In the lab, InN (F-43m) shows a highest zone-centre phonon of 457 cm⁻¹ (film, Raman scattering).
Q: What does PBEsol give for wurtzite InN in P63mc (remark: without LO-TO splitting)?
A: The ω_max(Γ) is 562 cm^-1.

Task: estimate the SevenNet-0 (machine-learned potential) result for Mn3Fe3Ga2 in Amm2 (-3% biaxial strain in the (010) plane).
Answer: V/N 11.7 A^3/atom